Simulation summary

Calculations on Ag<sub>4</sub>Ni<sub>3</sub>Sb<sub>2</sub>O<sub>10</sub> (C2/m, monoclinic) with r2SCAN+U yield a bandgap pressure coefficient α<sub>P</sub> of 12.1 meV/GPa, a calculated V(dE_g/dV) of -1.47 eV, a calculated change in the smallest direct energy gap per unit volumetric strain of -1.47 eV, a logarithmic volume derivative of the magnetic moment of 0.01 and a bulk modulus (K) of 122 GPa. With r2SCAN+U, we obtain for Ag<sub>2</sub>FeInO<sub>4</sub> (P-3m1, trigonal) a bandgap pressure coefficient α<sub>P</sub> of 8.7 meV/GPa, a calculated V(dE_g/dV) of -1.14 eV, a calculated change in the smallest direct energy gap per unit volumetric strain of -1.22 eV, a logarithmic volume derivative of the magnetic moment of 0.07 and a bulk modulus (K) of 131 GPa. With r2SCAN+U, we obtain for Ca<sub>2</sub>VO<sub>4</sub> (I-42d, tetragonal) a bandgap pressure coefficient α<sub>P</sub> of 21.4 meV/GPa, a calculated V(dE_g/dV) of -1.68 eV, a calculated change in the smallest direct energy gap per unit volumetric strain of -1.68 eV, a logarithmic volume derivative of the magnetic moment of 0.11 and a bulk modulus (K) of 78.9 GPa. Calculations on gamma-Cd(OH)<sub>2</sub> with DFT (r2SCAN) yield a bandgap pressure coefficient α<sub>P</sub> of 19.6 meV/GPa, a calculated V(dE_g/dV) of -1.24 eV, a calculated change in the smallest direct energy gap per unit volumetric strain of -0.67 eV and a bulk modulus (K) of 63.4 GPa. Experimentally, Cd(OH)2 (P-3m1) has a bulk modulus of 37.6 GPa (powder, 300 K, X-ray diffraction in a diamond anvil cell). With DFT (r2SCAN), we obtain for La<sub>3</sub>AgSiSe<sub>7</sub> (P6<sub>3</sub>, hexagonal) a bandgap pressure coefficient α<sub>P</sub> of -21.1 meV/GPa, a calculated V(dE_g/dV) of 1.19 eV, a calculated change in the smallest direct energy gap per unit volumetric strain of 0.77 eV and a bulk modulus (K) of 56.3 GPa. With DFT (r2SCAN), we obtain for TiAs<sub>2</sub>O<sub>7</sub> (P2<sub>1</sub>/c, monoclinic) a bandgap pressure coefficient α<sub>P</sub> of 9.9 meV/GPa, a calculated V(dE_g/dV) of -0.31 eV, a calculated change in the smallest direct energy gap per unit volumetric strain of -0.61 eV and a bulk modulus (K) of 31.3 GPa. With DFT (r2SCAN), we obtain for monazite-type BiPO4 (P21/c) a bandgap pressure coefficient α<sub>P</sub> of 25.4 meV/GPa, a calculated V(dE_g/dV) of -2.68 eV and a bulk modulus (K) of 105 GPa. When it is measured, the bulk modulus is 117 GPa (high-pressure powder X-ray diffraction). With r2SCAN+U, we obtain for Cr<sub>2</sub>O<sub>3</sub> (Ia-3, cubic) a bandgap pressure coefficient α<sub>P</sub> of 4.0 meV/GPa, a calculated V(dE_g/dV) of -0.88 eV, a calculated change in the smallest direct energy gap per unit volumetric strain of -1.22 eV, a logarithmic volume derivative of the magnetic moment of 0.17 and a bulk modulus (K) of 219 GPa. Measurements on Cr2O3 (R-3c) find a bulk modulus of 232.5 GPa. With DFT (r2SCAN), we obtain for Sr<sub>3</sub>ZnTa<sub>2</sub>O<sub>9</sub> (P-3m1, trigonal) a bandgap pressure coefficient α<sub>P</sub> of -20.7 meV/GPa, a calculated V(dE_g/dV) of 3.35 eV and a bulk modulus (K) of 162 GPa. Calculations on Cu<sub>2</sub>InRuO<sub>6</sub> (P-1, triclinic) with DFT (r2SCAN) yield a bandgap pressure coefficient α<sub>P</sub> of -9.7 meV/GPa, a calculated V(dE_g/dV) of 1.03 eV, a calculated change in the smallest direct energy gap per unit volumetric strain of -0.05 eV, a logarithmic volume derivative of the magnetic moment of 0.29 and a bulk modulus (K) of 106 GPa. With DFT (r2SCAN), we obtain for AgH<sub>2</sub>F<sub>3</sub> (C2/c, monoclinic) a bandgap pressure coefficient α<sub>P</sub> of 12.5 meV/GPa, a calculated V(dE_g/dV) of -0.40 eV, a calculated change in the smallest direct energy gap per unit volumetric strain of -0.33 eV and a bulk modulus (K) of 32.3 GPa. With r2SCAN+rVV10, we obtain for Rb<sub>2</sub>SbCl<sub>3</sub>F<sub>2</sub> (P-1, triclinic) a bandgap pressure coefficient α<sub>P</sub> of -141 meV/GPa, a calculated V(dE_g/dV) of 2.99 eV, a calculated change in the smallest direct energy gap per unit volumetric strain of 2.81 eV and a bulk modulus (K) of 21.2 GPa.